crystal; space group; case; functional; remark; result; measured
LaTaN2O; Fmmm, No. 69; relaxed from C2/m; DFT (r2SCAN); -; average volume per atom 13.2 Å^3/atom; -
W3TiC2Ge2; P3m1, No. 156; -; DFT-LDA; -; density of states within about 0.2 eV of the Fermi energy 0.370 states/eV per atom; -
Sc2Ni6B; Fm-3m, No. 225; -; PET-OMat-S (machine-learned potential); -; average volume per atom 12.0 Å^3/atom; -
C2Br3N; P21/c; at 1.5 GPa; evGW0@PBEsol; -; calculated VBM–CBM gap 6.00 eV; -
Sr2GaSe4; P2_1/c, No. 14; -; DFT (r2SCAN); -; average volume per atom 27.9 Å^3/atom; -
Ta3Cr5; Cmmm; +1.5% uniaxial strain along [010]; DFT (r2SCAN); -; "density of states within about 0.2 eV of the Fermi energy 0.696 states/eV per atom; strain energy Es 1.615 meV atom⁻¹; uniaxial stress (tension positive) 2.521 GPa"; -
Sn2Te3; R-3m; +1.2% biaxial strain in the (0001) plane; r2SCAN+rVV10; -; "cell length a 4.283 Å; unit-cell parameter c 30.36 Å; ρ 6.407 g/cm³; average nearest-neighbor distance 3.006 Å; shortest Sn–neighbor distance in the first coordination shell 2.971 Å; longest Sn–neighbour distance in the first coordination sphere 3.145 Å"; -
Ti2Ru4Ni2Al3Si; I4mm, No. 107; (001) biaxial strain, ε = -2%; PET-OMat-S (machine-learned potential); -; "strain energy Es 13.42 meV atom⁻¹; avg. in-plane stress (+ = tension) -8.070 GPa"; -
Cu4Pb2SeSTe4; Cm, No. 8; -; PET-OMAD-S (machine-learned potential); -; "Voigt–Reuss–Hill shear modulus 9.70 GPa; modulus of elasticity (Hill average) 27.32 GPa; Poisson's ratio (Voigt–Reuss–Hill average) 0.408; vL (polycrystal) 3.069 km/s; vt (polycrystal) 1.208 km/s; Debye temperature ΘD from the average sound velocity 136.1 K"; -
GeTa4C4Sn; I-4; -; DFT (r2SCAN); -; density of states within about 0.2 eV of the Fermi energy 0.511 states/eV per atom; -
BaNiCl6; R-3m; at 2 GPa; DFT (r2SCAN); -; (V − V0)/V0 -6.130 %; -
Cs6AgAuO2; P-6m2, No. 187; -; SCAN; -; average volume per atom 38.4 Å^3/atom; -
InGaAlN3; I4mm, No. 107; -; DFT (PBEsol); -; average volume per atom 10.9 Å^3/atom; -
Hf4O4TeS3; Amm2, No. 38; -; rev-vdW-DF2; -; calculated VBM–CBM gap 0.41 eV; -
Mo2PtCo5; Amm2; -; DFT (PBEsol); -; "reflectance at 589 nm 67.18 %; 193 nm refractive index 1.085"; -
VMoP2; P6_3/mmc, No. 194; -; DFT-LDA; -; average volume per atom 13.3 Å^3/atom; -
C18H10Cl2Bi2; P2_1/c, No. 14; -; HSE06+D3; -; mean distance between the Bi site and its first-shell neighbors 1.819 Å; -
Ir4Cu3Al; I4/mmm; -; DFT (r2SCAN); -; "ρ 15.70 g/cm³; average nearest-neighbor distance 2.552 Å; cell length a 4.184 Å; unit-cell parameter c 11.92 Å; average of the 12 shortest interatomic distances from the Ir site 2.698 Å"; -
Nb6MoRh; Pmmm, No. 47; -; AM05; doubtful: the k-mesh, or the interpolation on it, may be too coarse; density of states within about 0.2 eV of the Fermi energy 0.631 states/eV per atom; -
Cu3CdO4; R-3m, No. 166; -; DFT (r2SCAN); -; density of states within about 0.4 eV of the Fermi energy 0.684 states/eV per atom; -
In2PAs; P-4m2; -; GFN1-xTB (tight binding); without LO-TO splitting; maximum zone-center phonon frequency (no LO-TO splitting) 337 cm^-1; -
ZnSnF6; R-3, No. 148; -; DFT (PBEsol); -; "cell length a 5.188 Å; unit-cell parameter c 13.95 Å; ρ 4.568 g/cm³; average nearest-neighbor distance 1.993 Å"; a = 5.216, c = 13.801 Å (diffraction)
Cs2N3Br; P4/mbm, No. 127; -; HSEsol; -; calculated direct gap Eg,dir 5.136 eV; -
MnS2; P-3m1; +3.6% biaxial strain in the (0001) plane; rev-vdW-DF2+SOC; -; "density of states within about 0.2 eV of the Fermi energy 0.483 states/eV per atom; maximum site-projected spin moment 2.870 μB; maximum absolute site-resolved orbital moment m_orb 0.002 μB"; unstrained MnS2 (pyrite, Pa-3): ordered moment = 5 μB (for Mn)